{"compound": "Hg2STe", "space_group": "R3m", "method": "Stillinger-Weber (force field)", "mean atomic volume [A^3/atom]": 29}
{"compound": "cobalt aluminate spinel", "system": "under biaxial strain of +3.6% in the (001) plane", "method": "r2SCAN meta-GGA", "remark": "without LO-TO splitting", "ω_max(Γ) [cm-1]": 751, "experiment": "unstrained CoAl2O4 (Fd-3m): highest zone-centre phonon 755 cm⁻¹ (single crystal, Raman)"}
{"compound": "calcium bromide chloride (CaBrCl)", "space_group": "P2/m, no. 10", "system": "under biaxial strain of -2.4% in the (001) plane", "method": "DFT (PBEsol)", "softest optical mode frequency at q = 0 (negative if unstable) [cm-1]": 38.22, "average high-frequency dielectric constant": 3.117, "polarization-averaged long-wavelength refractive index": 1.766}
{"compound": "α-quartz GeO2", "space_group": "P3221", "method": "revPBE+D3", "energy per atom referenced to the Pbcn structure [meV atom⁻¹]": 42.57}
{"compound": "NbWTe4", "space_group": "Pmn21", "system": "+2.4% biaxial strain in the (100) plane, other dimensions held", "method": "PBE+D3(BJ)", "DOS within ~0.4 eV of E_F [states/eV per atom]": 0.401, "average in-plane normal stress (+ tensile, − compressive) [GPa]": 2.845}
{"compound": "ordered Mg₀.₇₅Zn₀.₂₅O", "space_group": "R-3m, no. 166", "system": "[11-20] axis strained uniaxially by +0.5%", "method": "r2SCANh", "theoretical minimum vertical band gap [eV]": 4.756}
{"compound": "ordered Si₀.₅Ge₀.₅", "space_group": "Pmma, no. 51", "system": "at a pressure of 3 GPa", "method": "SCAN", "remark": "without LO-TO splitting", "ω_max(Γ) [cm-1]": 513, "experiment": "Si0.5Ge0.5 (diamond-type random alloy, Fd-3m): highest zone-centre phonon 490 cm⁻¹ (film, 300 K, Raman scattering)"}
{"compound": "ZrSi₃C₂Ge₂", "space_group": "P3m1, no. 156", "method": "vdW-DF-cx", "mean atomic volume [A^3/atom]": 15}